Simulation summary

| crystal | symmetry | system | method | remark | result | observed |
|---|---|---|---|---|---|---|
| Sn2SiGe2 | R3m, rhombohedral | external pressure of 6 GPa | HISS | - | calculated band gap 0.00 eV | - |
| PtAg3 | Pm-3m | - | HSE12 | - | density of states within about 0.4 eV of the Fermi level 0.207 states/eV per atom | - |
| full-Heusler MnCo2Al | - | (111) plane strained biaxially by +2.4%, remaining dimensions unchanged | r²SCAN | - | density of states within about 0.2 eV of the Fermi level 0.705 states/eV per atom; mean Fermi velocity 1.902 10⁵ m/s; spin polarisation near the Fermi level 5.51 %; largest spin moment on one atom 3.026 μB; energy relative to the unstrained cell 19.20 meV/atom; mean in-plane stress, positive in tension 10.37 GPa | - |
| HfZr3Pd8 | Immm, orthorhombic | - | HSE06 | - | volume 17.1 Å³/atom | - |
| KLiCdTe2 | P3m1, trigonal | - | TM | - | formation energy -0.84 eV/atom | - |
| BaMgAg2V2O8 | P-3, trigonal | - | HSE06 | - | lattice constant a 5.519 Å; lattice constant c 7.264 Å; density 5.262 g/cm³; mean distance to the nearest neighbour 1.902 Å; shortest distance from V to its first shell of neighbours 1.661 Å; longest distance from V to its first shell of neighbours 1.717 Å | - |
| zinc-blende cadmium monosulfide | F-43m, cubic | +0.5% equibiaxial strain in (110) | r²SCAN | - | density 4.689 g/cm³; mean distance to the nearest neighbour 2.551 Å; shortest distance from Cd to its first shell of neighbours 2.551 Å; longest distance from Cd to its first shell of neighbours 2.553 Å; strain normal to the (110) plane -0.518 % | unstrained CdS (cubic, F-43m): density = 4.82 g/cm³ |
| KB3S5 | P1, triclinic | - | GGA-PBEsol | - | static dielectric constant 6.8 | - |
| Ag2MnGeS4 | I-4, tetragonal | - | HLE17 | - | largest spin moment on one atom 4.461 μB | - |
| CaLaAgSeTe2 | Cmcm, orthorhombic | - | HSE06 | - | formation energy -1.49 eV/atom | - |
| In3Al2AsSb4 | R3m | +1% biaxial strain in the (10-10) plane | GGA-PBEsol | - | volume 31.4 Å³/atom | - |
| La4Si3GeO14 | Pm | - | r²SCAN | - | static dielectric constant 11.0 | - |
| Hf2ZrTi3Nb3Ga3 | Cmm2 | - | LAK | doubtful: it includes the strain energy of another functional's geometry | formation energy -0.24 eV/atom | - |
| Ba3BPO3 | P63/mmc, hexagonal | - | PET-MAD-S 1.6 (machine-learned potential) | - | volume 22.4 Å³/atom | volume = 22.13 Å³/atom (diffraction) |
| Be2Zn2Te3S | Pm | - | GGA-PBEsol | doubtful | static dielectric constant 10.5 | - |
| YTiInGa | F-43m, cubic | - | r2SCAN+D3(BJ) | not the ground state | formation energy -0.37 eV/atom | - |
| Sc2NbB6 | P6/mmm, hexagonal | - | GGA-PBEsol | - | bulk modulus 237 GPa | - |
| TiNi2 | Cmcm, orthorhombic | ε_[010] = -1%, uniaxial | r²SCAN | - | lowest optical phonon at the zone centre (negative if imaginary) 120.8 cm⁻¹ | - |
| MgScPtAu | F-43m, cubic | using the MgScPtCu cell parameters | AM05 | - | calculated band gap 0.00 eV | - |
| GaAl2B2P5 | Imm2, orthorhombic | - | r²SCAN | - | hole mass (harmonic mean over directions) 0.351 m_e | - |
| Bi2P2Te4I3Br | Cm, monoclinic | - | rVV10 | - | volume 34.9 Å³/atom | - |
| stannite Cu2HgSiTe4 | I-42m, tetragonal | (110) plane strained biaxially by +3%, remaining dimensions unchanged | PET-MAD-S 1.6+D3(BJ) (machine-learned potential) | - | lowest optical phonon at the zone centre (negative if imaginary) 36.16 cm⁻¹ | - |
| IrPSe | P213, cubic | - | HSEsol+SOC | - | elastic constant C44 111.2 GPa; Poisson's ratio (Hill average) 0.232; longitudinal speed of sound in a polycrystal 6.088 km/s; transverse speed of sound in a polycrystal 3.598 km/s; elastic Debye temperature 471.3 K | - |
| Ti3InN | Pm-3m, cubic | [001] axis strained by +4.5%, remaining dimensions unchanged | LDA | without LO-TO splitting | highest zone-center phonon 603 cm-1 | - |